Task: estimate the SevenNet-l3i5+D3(BJ) (machine-learned potential) result for RbAgO (P4/nmm) (remark: doubtful: it relaxed to a cell whose proportions differ from the given one's by over 8%).
Answer: average volume per atom 24 Å³/atom
As measured, RbAgO (I-4m2) has a volume of 24.55 Å³/atom (diffraction).

Q: What does GGA-PBE give for Cs2Na2Sb2O5 (Cm) (+2% biaxial strain in the (010) plane)?
A: The average volume per atom is 27 Å³/atom.

Q: What does Stillinger-Weber (force field) give for ordered CdS$_{0.5}$Te$_{0.5}$ (R3m, rhombohedral) (P = 0.5 GPa)?
A: The average volume per atom is 29 Å³/atom.

Q: What does r²SCAN give for ordered K$_{0.5}$Na$_{0.5}$H$_{2}$N (Pm, monoclinic) (P = 4.5 GPa)?
A: The average volume per atom is 10 Å³/atom.

Task: estimate the LDA result for tantalum niobium sulfide (TaNbS$_{5}$) (P2/m, monoclinic).
Answer: average volume per atom 23 Å³/atom

Q: What does PET-OMat-S (machine-learned potential) give for ordered Mg$_{0.5}$Zn$_{0.5}$Te (Pm, monoclinic)?
A: The average volume per atom is 32 Å³/atom.

Task: estimate the PET-MAD-S 1.6 (machine-learned potential) result for rhombohedral YOF (R-3m).
Answer: average volume per atom 13 Å³/atom
In experiments on it, the volume is 13.10 Å³/atom (diffraction).

Task: estimate the GGA-PBE result for In$_{2}$NP (P-4m2, tetragonal).
Answer: average volume per atom 21 Å³/atom

Task: estimate the SevenNet-l3i5 (machine-learned potential) result for hafnium zirconium tin sulfide (Hf$_{2}$ZrSnS$_{8}$) (R3m, rhombohedral).
Answer: average volume per atom 21 Å³/atom

Q: What does optB88-vdW give for 3R-NbS2 (R3m)?
A: The average volume per atom is 20 Å³/atom.

Task: estimate the GGA-PBE result for SrCaMn2Bi4 (P4mm) (+1.2% uniaxial strain along [100]) (remark: not the ground state).
Answer: average volume per atom 29 Å³/atom

Task: estimate the GGA-PBEsol result for Ni8GeSi7 (R3).
Answer: average volume per atom 11 Å³/atom